Computed values

Compound  Space group  Case  Theory  Remark  Result  measured
MgSc2ZrO  P4/mmm  -  MACE-MPA-0 (machine-learned potential)  -  polycrystalline shear modulus in the Voigt-Reuss-Hill approximation 53.76 GPa; Hill-averaged Young's modulus 137.2 GPa; c11 142.3 GPa; c12 79.57 GPa; c13 77.94 GPa; c33 163.0 GPa  -
MnRuAl  P4/nmm  -  HSE06  -  formation energy per atom 0.28 eV atom⁻¹  -
Co₂SbAsS₂  P2₁  -  r2SCAN+rVV10  -  formation energy per atom -0.47 eV atom⁻¹  -
CuHf2P3  P-4m2  -  PET-OMat-S (machine-learned potential)  -  polycrystalline shear modulus in the Voigt-Reuss-Hill approximation 30.18 GPa; Hill-averaged Young's modulus 83.67 GPa; c11 187.5 GPa; c12 93.77 GPa; c13 95.18 GPa; c33 161.6 GPa  -
CsTlIn₂Br₄  P2/m  -  PET-OMat-S (machine-learned potential)  -  formation energy per atom -1.11 eV atom⁻¹  -
FrYSe2  R-3m  -1.6% uniaxial strain along [11-20]  r2SCAN+SOC  -  E_strain 1.537 meV atom⁻¹; σ_uniaxial (tensile > 0) -0.929 GPa  -
La₂Co₃Ge  R-3m  -  HSE06  -  formation energy per atom 0.08 eV atom⁻¹  -
Cs₄BeBi₂  R-3m  -  PBEsol  -  calculated energy band gap 0.70 eV  -
NbCrN  P4/nmm  -  PBEsol  -  minimum optical phonon frequency ω_min at the Γ point (imaginary modes negative) 139.1 cm^-1  -
Pb2Nb2O7  C2/m  -  r²SCAN  -  average electron effective mass 0.67 m0  -
In₂CO  R-3m  -  HSE06  -  density of states within about 0.2 eV of the Fermi energy 0.063 states/eV per atom; polycrystalline shear modulus in the Voigt-Reuss-Hill approximation 47.06 GPa; Hill-averaged Young's modulus 127.0 GPa; c11 218.6 GPa; c12 120.8 GPa; c13 81.39 GPa  -
PdAu₂Zn₂  R-3m  -1.5% biaxial (0001) strain at constant perpendicular cell length  r2SCAN+D3(BJ)  -  density of states within about 0.2 eV of the Fermi energy 0.194 states/eV per atom; E_strain 8.830 meV atom⁻¹; mean in-plane stress σ∥ (positive = tensile) -6.449 GPa  -
GaAuBi₂  R3m  under 1.5 GPa  HSE06  without LO-TO splitting  highest optical phonon frequency at Γ 179 cm^-1  -
TlTaF₆  R-3m  -  LDA  -  formation energy per atom -3.25 eV atom⁻¹  -
GaAl2N3  Immm  -  evGW0@r2SCAN  -  calculated energy band gap 4.52 eV  GaAl2N3 (alloy, P63mc): band gap = 4.87 eV (film, optical transmittance and reflectance)
Zn₇S₆Te  Imm2  -  r2SCAN+D3(BJ)-ATM  -  calculated energy band gap 1.52 eV  -
GePb₂Te₃  P-3m1  -  PBEsol  without LO-TO splitting  highest optical phonon frequency at Γ 141 cm^-1  -
PtCoSi  P4/nmm  -  MACE-MPA-0 (machine-learned potential)  -  formation energy per atom -0.53 eV atom⁻¹  -
Pt₄AgTi₅  Pmmm  -  PBEsol  -  density of states within about 0.4 eV of the Fermi energy 1.004 states/eV per atom; polycrystalline shear modulus in the Voigt-Reuss-Hill approximation 82.87 GPa; Hill-averaged Young's modulus 217.8 GPa; maximum phonon frequency at Γ (simulation cell) 286.2 cm^-1; VRH Poisson's ratio 0.314; polycrystalline longitudinal sound velocity 4.978 km s⁻¹  -
Ru3PtNi2  P3m1  -  PET-OMat-S (machine-learned potential)  -  c44 79.11 GPa; VRH Poisson's ratio 0.311; polycrystalline longitudinal sound velocity 5.497 km s⁻¹; shear sound speed (polycrystalline) 2.881 km s⁻¹; elastic-constant Debye temperature TD 405.0 K  -
AlBN₂  Pmc2₁  (001) biaxial strain, ε = +0.5%  PBEsol  -  volume per atom 8.1 Å3/atom  -
W₃SnSe₄Te₄  Pmm2  constrained to the W₃VSe₄Te₄ lattice  HSEsol  -  density of states within about 0.4 eV of the Fermi energy 0.310 states/eV per atom  -
CaLa3  P-6m2  -  PBEsol  -  minimum optical phonon frequency ω_min at the Γ point (imaginary modes negative) 23.93 cm^-1  -
CoRhAs₂  Pmn2₁  -  PET-OMat-S (machine-learned potential)  -  polycrystalline shear modulus in the Voigt-Reuss-Hill approximation 60.09 GPa; Hill-averaged Young's modulus 158.8 GPa; maximum phonon frequency at Γ (simulation cell) 283.9 cm^-1; E_mix (ref. RhAs and CoAs, both Pnma) 38.21 meV atom⁻¹; VRH Poisson's ratio 0.322; polycrystalline longitudinal sound velocity 5.116 km s⁻¹  -
In₃AlAs₃Sb  R3m  -  PBEsol  -  formation energy per atom -0.16 eV atom⁻¹  -
Lu₃BiO₃  C2/m  -  r²SCAN  -  formation energy per atom -2.98 eV atom⁻¹  -
Al₄TeSeS₂  R3m  -  rVV10  -  c13 12.15 GPa; c33 37.06 GPa; c44 7.87 GPa; VRH Poisson's ratio 0.270  -
VWO₅  Amm2  constrained to the RuWO₅ lattice  HISS  doubtful  calculated energy band gap 1.08 eV  -
Pt₅S₃Se₅Te₂  P3m1  -3% biaxial (0001) strain at constant perpendicular cell length  HSEsol  -  calculated energy band gap 0.00 eV  -
SrAg₂In  F-43m  -  r²SCAN  -  calculated energy band gap 0.00 eV  -
TiRuAl₂  F-43m  under 12 GPa  r²SCAN  without LO-TO splitting  highest optical phonon frequency at Γ 421 cm^-1  -
NiAl₇  C2/m  -  PET-OMat-S (machine-learned potential)  -  incompressibility 94 GPa  -